DFT results

## LiPd2Al4 (R-3m), pH: 7
a Pourbaix diagram (r2SCAN, with tabulated energies of ions and oxides) results
ΔG_pbx (pH 7, 1.23 V): 4.92 eV per atom
fraction of atoms, not counting oxygen and hydrogen, that pass into solution or the gas phase at pH 7 and a potential of 1.23 V: 14 %
Pilling–Bedworth ratio for the O-containing solids formed at pH 7 and 1.23 V: 2.2

## Na4Li8Sn3Sb (Pm-3m), pH: 7
a Pourbaix diagram (r2SCAN, with tabulated energies of ions and oxides) results
ΔG_pbx (pH 7, 1.23 V): 3.95 eV per atom
fraction of atoms, not counting oxygen and hydrogen, that pass into solution or the gas phase at pH 7 and a potential of 1.23 V: 81 %
Pilling–Bedworth ratio for the O-containing solids formed at pH 7 and 1.23 V: 0.3

## Li2BaNd2Sc2Te6 (R-3m), pH: 7
a Pourbaix diagram (r2SCAN, with tabulated energies of ions and oxides) results
ΔG_pbx (pH 7, 1.23 V): 4.48 eV per atom
fraction of atoms, not counting oxygen and hydrogen, that pass into solution or the gas phase at pH 7 and a potential of 1.23 V: 54 %
Pilling–Bedworth ratio for the O-containing solids formed at pH 7 and 1.23 V: 0.6

## W23Si44Bi8As2 (P4/mmm), pH: 7
a Pourbaix diagram (r2SCAN, with tabulated energies of ions and oxides) results
ΔG_pbx (pH 7, 1.23 V): 7.78 eV per atom
fraction of atoms, not counting oxygen and hydrogen, that pass into solution or the gas phase at pH 7 and a potential of 1.23 V: 84 %
Pilling–Bedworth ratio for the O-containing solids formed at pH 7 and 1.23 V: 0.4

## LiCa3La3Mg6Au8Te6 (P4/nmm), pH: 7
a Pourbaix diagram (r2SCAN, with tabulated energies of ions and oxides) results
ΔG_pbx (pH 7, 1.23 V): 3.25 eV per atom
fraction of atoms, not counting oxygen and hydrogen, that pass into solution or the gas phase at pH 7 and a potential of 1.23 V: 54 %
Pilling–Bedworth ratio for the O-containing solids formed at pH 7 and 1.23 V: 0.3

## Mn3TaO8 (P1), pH: 7
a Pourbaix diagram (r2SCAN, with tabulated energies of ions and oxides) results
ΔG_pbx (pH 7, 1.23 V): 0.05 eV per atom
fraction of atoms, not counting oxygen and hydrogen, that pass into solution or the gas phase at pH 7 and a potential of 1.23 V: 0.00 %
Pilling–Bedworth ratio for the O-containing solids formed at pH 7 and 1.23 V: 1.0

## Tl2HgInO4 (P4/mmm), pH: 7
a Pourbaix diagram (r2SCAN, with tabulated energies of ions and oxides) results
ΔG_pbx (pH 7, 1.23 V): 0.62 eV per atom
fraction of atoms, not counting oxygen and hydrogen, that pass into solution or the gas phase at pH 7 and a potential of 1.23 V: 25 %
Pilling–Bedworth ratio for the O-containing solids formed at pH 7 and 1.23 V: 1.1